At the GGA-PBEsol level, Sc2CH2 (P-3m1) (+1% isotropic strain within the (0001) plane) (remark: without LO-TO splitting) shows an ω_max(Γ) of 1142 cm⁻¹.
According to MACE-MPA-0 (machine-learned potential), L12 Ir3Ti (+2% isotropic strain within the (111) plane) (remark: without LO-TO splitting) has an ω_max(Γ) of 180 cm⁻¹.
According to r²SCAN, L10 CoPt (P4/mmm) (remark: without LO-TO splitting) has an ω_max(Γ) of 208 cm⁻¹.
At the r²SCAN level, ordered In0.25Al0.75P0.5As0.5 (R3m) (at 6 GPa) (remark: without LO-TO splitting) shows an ω_max(Γ) of 489 cm⁻¹.
According to GGA-PBEsol, ordered Ga0.75Al0.25P0.25Sb0.75 (Cm) (+2% isotropic strain within the (010) plane) (remark: without LO-TO splitting) has an ω_max(Γ) of 362 cm⁻¹.
At the GGA-PBEsol level, ordered Si0.1Ge0.9 (I-4m2) (ε = +1.6% along [110], all other strain components zero) (remark: without LO-TO splitting) shows an ω_max(Γ) of 379 cm⁻¹.
Experimentally, unstrained SiC (3C (zinc blende), F-43m) has a highest zone-centre phonon of 797.5 cm⁻¹ (292 K, FTIR reflectance). At the GGA-PBEsol level, 2H-SiC (P63mc) (+0.8% uniaxial strain along [1-100]) (remark: without LO-TO splitting) shows an ω_max(Γ) of 825 cm⁻¹.
At the MACE-MPA-0 (machine-learned potential) level, AlCuNi2 (I4/mmm) (remark: without LO-TO splitting) shows an ω_max(Γ) of 297 cm⁻¹.